First-principles data

Cd₃HgS₄ [Cm, no. 8] | PBEsol | bulk modulus 61 GPa
rhombohedral BTO [R3m, no. 160], ε_[0001] = +1.5%, uniaxial | PBEsol | theoretical bandgap energy 2.35 eV; vs experimental value: unstrained BaTiO3 (P4mm): band gap = 3.25 eV
Zn2Pb [Fm-3m] | PBEsol | DOS within ~0.2 eV of EF 0.293 states/eV per atom | Fermi velocity averaged over the Fermi surface 10.52 10⁵ m/s | c11 37.48 GPa | c12 48.00 GPa | c44 -4.59 GPa
NiAs-type rhodium monotelluride | PBEsol | V/N 19.5 Å^3/atom; vs experimental value: volume = 19.51 Å³/atom (diffraction)